{"formula": "tetragonal BiPd₅Se₂", "sg": "I4/mmm", "xc": "r²SCAN, intrinsic part, bands filled at 300 K", "unconventional spin Hall conductivity (r²SCAN, spin polarisation along the spin flow) [ħ/e S/cm]": 154, "spin Hall conductivity (r2SCAN) [ħ/e S/cm]": 74}
{"formula": "rhombohedral Ni₂SeY₂", "sg": "R-3m", "xc": "r2SCAN meta-GGA", "mean atomic volume [Å³ per atom]": 20}
{"formula": "alpha-SSn", "sg": "Pnma", "xc": "r²SCAN+rVV10", "bulk elastic modulus [GPa]": 33, "experiment": "bulk modulus 36.6 GPa (synchrotron powder XRD under pressure)"}
{"formula": "BaSi4O9", "sg": "P-6c2", "xc": "r2SCAN meta-GGA", "energy separation to the next conduction band at the CBM [eV]": 0.99, "smallest energy separation to the next band among states near the valence band maximum [eV]": 0.11, "lowest hole effective mass in any crystal direction [mₑ]": 1.19, "largest principal effective mass of holes [mₑ]": 6.05, "magnitude of the exchange splitting of the valence band edge [eV]": 0.00, "vertical energy spacing from the valence band edge to the next band below [eV]": 0.20}
{"formula": "KTa3O8", "sg": "P21/c", "xc": "Boltzmann equation in r²SCAN", "wave-like tunneling fraction of the lattice thermal conductivity at 300 K from the Boltzmann transport equation with r2SCAN [%]": 27.21, "highest-to-lowest directional ratio of lattice thermal conductivity κ_l at 300 K obtained by solving the BTE with r2SCAN force constants": 2.39, "κ_lat along the lowest-conductivity axis (T = 300 K, BTE, r²SCAN) [W/mK]": 1.34, "mean ratio of phonon line width to phonon frequency at 300 K (DFT-BTE, r2SCAN) [%]": 2.44, "avg. lattice thermal conductivity (LTC) at 300 K with the r2SCAN meta-GGA [W/mK]": 2.06}
{"formula": "PdCu5Al2", "sg": "Pbam", "case": "(010) surface", "xc": "r2SCAN meta-GGA", "vacuum work function [eV]": 4.5}
{"formula": "hexagonal Ag₃O₁₉Ta₇", "sg": "P6₃/m", "xc": "the Bethe-Salpeter equation (on r²SCAN's bands)", "BSE-calculated electron–hole binding energy of the lowest-lying spin-singlet exciton [eV]": 0.294, "singlet–triplet energy gap ΔE_ST [meV]": 11.4, "energy of the first non-dark singlet exciton relative to the lowest singlet [meV]": 0.000, "E(first bright exciton) − E(S_1) [meV]": 212}
{"formula": "rhombohedral BiGaO₃", "sg": "R3c", "xc": "r²SCANh", "mean atomic volume [Å³ per atom]": 12}